DFT results

[PET-OMAD-S (machine-learned potential)] Pt-Sn compound PtSn4 (Ccce), (001) surface, 12.8 Å thin film: surface energy = 0.8 J/m2
[DFT-PBEsol] In2Al2BAs5 (P1), neutral missing In atom (V_In) (site 2 of 2), relative to the pure elements, supercell of 30 atoms: formation energy = 2.7 eV
[DFT-PBEsol] beta-silicon nitride, In replacing Si (In_Si), 8.33% In-doped (remark: doubtful): net spin moment of the cell = 0.324 μB, largest spin moment on one atom = 0.112 μB
[DFT-PBEsol] Zr2CN (P4/mmm), Hf substituting for Zr (next to 5 C and 1 N), 16.7% Hf: density of states within about 0.4 eV of the Fermi level = 0.250 states/eV per atom
[DFT-PBE] Pb2SSe (P4/mmm), neutral Se antisite on the Pb site (Se_Pb) (next to 4 S and 2 Se), supercell size: 32 atoms (remark: doubtful: the moment doesn't fit the electron count, so bands are partly filled on this k-mesh): theoretical gap between filled and empty levels = 0.000 eV
[DFT-PBEsol] Sn2Ge3Se3Te2 (Cm), neutral Sn-on-Ge antisite (site 1 of 3), 30-atom cell, from the pure elements: formation energy = -0.3 eV
[GLLB-SC] SbAs7S12 (Pm): electron effective mass = 0.38 m_e
[DFT (LDA)] indium gallium antimonide In2GaSb3 (I-4m2), (100) surface, 9.0 Å thin film: ionization potential = 4.6 eV
[DFT-r2SCAN] zirconium silicide Zr3Si (P42/n), (100) surface, 10.9 Å thin film: work function = 3.5 eV
[DFT-PBEsol] Au2Cu (P-3m1), Zn substituting for Au, 1 in 18: substitution energy = -0.4 eV
[DFT-PBEsol] face-centered cubic nickel: volume = 10 Å³/atom [experimental value: volume = 10.94 Å³/atom (293 K, diffraction)]
[DFT-PBE] SiGe (Pmma), (100) surface, film thickness: 7.9 Å, termination: H: ionization potential = 4.6 eV
[DFT-r2SCAN] TiVCo2Si2 (Pmn21), neutral Si-on-Co antisite (site 2 of 2), 24-atom cell, from the pure elements: formation energy = 0.6 eV
[PET-OMAD-S (machine-learned potential)] Cd2Zn2TeSe3 (R3m) (remark: doubtful: the cell and its end members may not have kept one structure): energy of mixing from CdZnSe2 and CdZnTe2 in the R3m structure = 1.031 meV/atom
[PBE+D3(BJ)] BaSrPb6 (Fm-3m): volume = 32 Å³/atom
[DFT (LDA)] SC16 gallium arsenide, (110) surface, 7.3 Å thin film (remark: doubtful: the cells may differ in a second way, such as a distortion that only some of them made, so their differences needn't come from the stated change): surface energy = 0.8 J/m2 [experimental value: GaAs (F-43m): surface energy = 0.87 J/m² ((110) face, fracture energy, fracture experiments)]
[PET-OMat-S (machine-learned potential)] Pt-Ni-Cu compound PtNiCu2 (Cm) (remark: without LO-TO splitting): highest zone-center phonon = 252 cm-1
[DFT-PBE] indium monotelluride-II: density of states within about 0.2 eV of the Fermi level = 0.496 states/eV per atom
[DFT (LDA)] indium gallium selenide InGa3Se4 (P3m1), P replacing Se (P_Se) (site 4 of 4), 1 out of 16 (remark: doubtful): net spin moment of the cell = 0.000 μB, largest spin moment on one atom = 0.000 μB
[HSE06@PBE] SnSiC2 (P63mc): theoretical smallest direct gap = 3.062 eV
[DFT-PBEsol] indium aluminum nitride In3AlN4 (Pm): density = 6.322 g/cm³, mean distance to the nearest neighbour = 2.019 Å, lattice constant a = 5.541 Å, lattice constant b = 3.408 Å, lattice constant c = 5.945 Å, β of the conventional cell = 90.24 °
[optB88-vdW] Ti-Nb-Ru compound TiNbRu2 (Fm-3m), (110) surface, 6.6 Å thin film (remark: doubtful: it includes the strain energy of another functional's geometry): surface energy = 2.4 J/m2
[HSE06@PBE] lead beryllium magnesium sulfide Pb2Be2MgS5 (C2/m), (100) surface, 19.3 Å thin film: electron affinity = 4.8 eV
[PBEsol+D3(BJ)] Ga2AlAs2Sb (Imm2): hole mass (harmonic mean over directions) = 0.095 m_e
[DFT-PBEsol] Cd3SeTe2 (Imm2): theoretical widest gap near the Fermi level = 0.471 eV, theoretical gap between filled and empty levels = 0.471 eV
[DFT-PBE] alpha-tungsten: volume = 16 Å³/atom [experimental value: volume = 15.85 Å³/atom (298 K, diffraction)]
[optB88-vdW] 2H-tungsten ditelluride, two-dimensional (2D) nanosheet, layer count 2: theoretical band gap = 0.9 eV [experimental value: WTe2 (Pmn21): band gap = 0.07 eV (nanostructure, 1 layer, micro-focus laser ARPES at 30-40 K)]
[DFT-PBE] CuIrAl (Pmmm), neutral Al vacancy, 24-atom cell: density of states within about 0.4 eV of the Fermi level = 0.417 states/eV per atom
[HSEsol] titanium chromium sulfide TiCrS4 (P2/m), two-dimensional (2D) nanosheet, layer count 2: theoretical band gap = 0.0 eV
[DFT-PBE] Ga2AlP3 (Imm2), (100) surface, 5.8 Å film: ionization potential = 5.4 eV
[DFT-PBEsol] BaSrTiNbO6 (F-43m): density = 6.014 g/cm³, mean distance to the nearest neighbour = 2.159 Å, lattice constant a = 7.989 Å, mean distance from Sr to its 12 nearest neighbours = 2.825 Å, mean distance from Ba to its 12 nearest neighbours = 2.825 Å
[vdW-DF-C09] vanadium platinum silicide VPtSi, thin (110)-oriented layer, around 8 Å in thickness, indices relative to the ordered structure's axes, outermost Si exchanged for Pb (remark: doubtful: the gap is so narrow that the bands may be crossed or inverted): theoretical band gap = 0.0 eV